Simulation summary

According to PBE+D3(BJ), NbMoSe3S (space group P3m1) (+3% biaxial strain in the (0001) plane) has an a-axis lattice constant of 3.422 Å, a cell parameter along the c axis of 12.28 Å, a mass per unit volume of 6.104 g cm⁻³, a ⟨d_NN⟩ of 2.539 Å, a shortest center-to-vertex distance in the S coordination polyhedron of 2.475 Å and a d_max from S to its first coordination shell of 2.475 Å.
According to WC, quartz-type germanium dioxide ([1-100] axis strained uniaxially by +1.5%) has a volume per atom of 13.3 Å³ per atom. Measurements on unstrained GeO2 (P3121) find a volume of 13.54 Å³/atom (298 K, diffraction).
At the r2SCAN level, a 2D slab of MoSSe (biaxial strain ε_∥ = +1%) (remark: doubtful) shows an IP of 5.39 eV.
According to HSE06@PBE, a 2D slab of GeSb₂SeTe₃ has a calculated band gap E_g of 0.53 eV.
At the LAK level, cubic Sn₂ScTaO₆ (space group Fm-3m) (under 5 GPa pressure) shows a conduction-band effective mass of 0.28 m0.
According to PBE, rhombohedral ordered Cd₀.₂Mg₀.₈S₀.₈Te₀.₂ (space group R3m) (ε_biax = +2% in the (0001) plane) has a calculated band gap E_g of 0.79 eV.
According to PBEsol, monoclinic RuNi₂Cu₂ (space group C2/m) (ε_biax = -3% in the (100) plane) has a d_max from Ni to its first coordination shell of 2.627 Å and a strain component in the direction normal to (100) of 3.781 %.
According to r2SCAN, Ga3AsP2O12 (space group C2) has an a-axis lattice constant of 8.629 Å, a b-axis lattice constant of 4.896 Å, a cell parameter along the c axis of 11.20 Å, a mass per unit volume of 3.777 g cm⁻³, a ⟨d_NN⟩ of 1.623 Å and a β (conventional cell) of 90.11 degrees.
At the rev-vdW-DF2 level, monoclinic ordered GeS₀.₂₅Se₀.₂₅Te₀.₅ (space group Pm) (under 1.5 GPa pressure) shows a b-axis lattice constant of 3.975 Å, a mass per unit volume of 5.643 g cm⁻³, a ⟨d_NN⟩ of 2.617 Å, a shortest center-to-vertex distance in the Te coordination polyhedron of 2.750 Å and a volumetric change of -5.147 %.
According to PET-MAD-S 1.6+D3(BJ) (machine-learned potential), rhombohedral Sc₂YAl₂N₅ (space group R-3m) has a minimum optical phonon frequency ω_min at the Γ point (imaginary modes negative) of 107.0 cm-1.
According to PBEsol+D3, tetragonal ordered LiCl₀.₂Br₀.₈ (space group I4/mmm) has a second-order elastic constant C33 of 67.30 GPa, a second-order elastic constant C44 of 22.82 GPa, a ν (Hill average) of 0.206, a longitudinal sound speed in the polycrystalline material of 4.331 km/s, a transverse wave speed c_T in a polycrystalline solid of 2.636 km/s and an elastic-constant Debye temperature T_D of 325.3 K.
At the PBEsol level, orthorhombic Ba₂FeVO₆ (space group Pmm2) ([100] axis strained uniaxially by -1.6%) shows an a-axis lattice constant of 3.816 Å, a b-axis lattice constant of 8.109 Å, a cell parameter along the c axis of 4.010 Å, a mass per unit volume of 6.390 g cm⁻³, a ⟨d_NN⟩ of 2.032 Å and a shortest center-to-vertex distance in the V coordination polyhedron of 1.709 Å.